Calculated properties

## 9R Li
DFT (PBEsol) results
atomic volume: 20.3 Å³/atom
experiment: volume = 21.06 Å³/atom (20 K, diffraction)

## Tl$_{2}$Ga$_{2}$SSe$_{3}$ in P3m1, at 1.5 GPa
DFT-LDA results
atomic volume: 24.6 Å³/atom

## LaPb3 in Pm-3m
r2SCAN meta-GGA results
atomic volume: 30.2 Å³/atom
experiment: volume = 30.16 Å³/atom (diffraction)

## CaSi$_{2}$ in Fm-3m
DFT (PBEsol) results
atomic volume: 23.0 Å³/atom
experiment: CaSi2 (P-3m1): volume = 22.25 Å³/atom (diffraction)

## KMgAs in P4/nmm
r2SCAN meta-GGA results
atomic volume: 26.7 Å³/atom

## Sb$_{2}$S$_{3}$ in R-3m, (0001) biaxial strain, ε = -1.2%
PBE+D3(BJ) results
atomic volume: 23.3 Å³/atom
experiment: unstrained Sb2S3 (Pnma): volume = 24.37 Å³/atom (diffraction)

## Al$_{2}$Co in I4/mmm
DFT (PBE) results
atomic volume: 12.9 Å³/atom

## Ni$_{8}$As$_{6}$BiSb in Fmm2, +3% uniaxial deformation along [001]
DFT (PBE) results
atomic volume: 15.8 Å³/atom